Formula; Space group; Case; Theory; Result; expt.
LiHTe; Pmc2₁, orthorhombic; (110)-oriented surface, 7.4 Å slab; HSE06; theoretical smallest direct gap 3.705 eV; -
ordered Na₀.₈Li₀.₂I; Immm, orthorhombic; (001)-oriented surface, 11.2 Å slab; PBEsol; surface energy 0.23 J/m²; -
Zn₃Au₂; P3̄m1, trigonal; -; rev-vdW-DF2; density of states within about 0.4 eV of the Fermi level 0.332 states/eV per atom; -
L21 SnCo₂Ti; -; -; PBEsol; lattice constant a 6.004 Å; a = 6.066 Å (L2_1 Heusler, 300 K)